Simulation summary

revTPSS predicts that HfZrO₄ (hafnium zirconate) (I4₁/a, #88) (+2.4% uniaxial strain along [001]) has a calculated lowest direct bandgap of 4.535 eV.

As measured, unstrained TiO2 (anatase, I41/amd) has a smallest direct gap of 3.98 eV (experiment quoted from earlier work). r²SCANh predicts that TiO2 (P42/nmc) (on the lattice of HfO2) has a calculated lowest direct bandgap of 3.356 eV.

TPSS predicts that Sr₃HfTi₂O₉ (P4/mmm, #123) has a calculated lowest direct bandgap of 2.218 eV.

As measured, CdS (wurtzite, P63mc) has a band gap of 2.5 eV (bulk). HSE predicts that rock-salt CdS (Fm-3m) has a calculated lowest direct bandgap of 2.639 eV.